Calculated properties

We ran r²SCAN on monoclinic Cu3In2Sb3Sn (Cm) (-1.5% uniaxial strain along [010]) and found that its cell volume per atom is 22.4 Å³ per atom.
When rhombohedral Bi2O6PbZn (R3) is calculated with MACE-MPA-0 (machine-learned potential), the Hill-averaged shear modulus G_H is 13.56 GPa, the polycrystalline Young's modulus (Hill) is 38.09 GPa, the elastic stiffness constant C11 is 143.2 GPa, the elastic stiffness constant C12 is 90.58 GPa, the elastic stiffness constant C13 is 29.11 GPa and the elastic stiffness constant C33 is 76.80 GPa.
When cesium silver indium chloride double perovskite (Fm-3m) is calculated with MS-B86bl, the cell volume per atom is 31.3 Å³ per atom. Experimentally, it has a volume of 28.68 Å³/atom (213 K, diffraction).
When orthorhombic AuCaO2 (Cmmm) is calculated with LDA, the near-Fermi-level density of states (DOS, window half-width ≈ 0.2 eV) is 0.050 states/eV per atom.